Computed values

rev-vdW-DF2 gives Mo2Re2SSe7 [P3m1] (at 4 GPa) a volume per atom of 18.5 A^3/atom.

PBE+D3(BJ) predicts that ordered SnS1.5Se0.5 [Cm] has a volume per atom of 23.4 A^3/atom.

GGA-PBE gives ScInGaN3 [P3m1] (under uniaxial strain of +0.75% in the [1-100] direction) a volume per atom of 14.2 A^3/atom.

GGA-PBEsol predicts that MnFePtNi5 [Pmmm] has a volume per atom of 11.4 A^3/atom.

r²SCAN gives InLiO [P4/mmm] a volume per atom of 13.3 A^3/atom.

PET-OMat-S (machine-learned potential) gives In6AlAs5Sb2 [Cm] a volume per atom of 30.5 A^3/atom.

PBEsol+U gives Li2SnMoO6 [R-3] a volume per atom of 10.7 A^3/atom.

r²SCAN gives SbFeO2F2 [C2/c] (under 4 GPa) a volume per atom of 12.4 A^3/atom. Experiment gives SbFeO2F2 (C2/c) at ambient pressure a volume of 13.15 Å³/atom (293 K, diffraction).